First-principles data

When Tl2Mg2Ba (I4/mmm) is calculated with r2SCAN, the atomic volume is 30.2 Å³/atom. When Cd2La5Sr (P4/mmm) is calculated with r2SCAN, the atomic volume is 34.5 Å³/atom. When AlAcSrO4 (I4mm) is calculated with PBEsol, the atomic volume is 13.1 Å³/atom. We ran r2SCAN on IrBaAs (P-6m2) and found that its atomic volume is 25.5 Å³/atom. We ran r2SCAN on YAg2Cd (Fm-3m) and found that its atomic volume is 20.9 Å³/atom. When PoO2 (Fm-3m) is calculated with r²SCAN+D4, the atomic volume is 13.4 Å³/atom. In the lab, it shows a volume of 14.93 Å³/atom (diffraction). When Ti2BiAgO6 (I4mm) is calculated with r2SCAN, the atomic volume is 12.7 Å³/atom. When Zn3AcN3 (P63/mmc) is calculated with HSE06, the atomic volume is 14.0 Å³/atom. When K3PdC2F (P4/mmm) is calculated with r²SCAN+rVV10, the atomic volume is 22.8 Å³/atom. When Ga4Cr (Im-3m) is calculated with r2SCAN, the atomic volume is 17.6 Å³/atom. When Sn2BaRaO6 (P4/mmm) is calculated with r2SCAN, the atomic volume is 14.3 Å³/atom. When BeOsCaH6 (P3m1) is calculated with PBE, the atomic volume is 11.0 Å³/atom.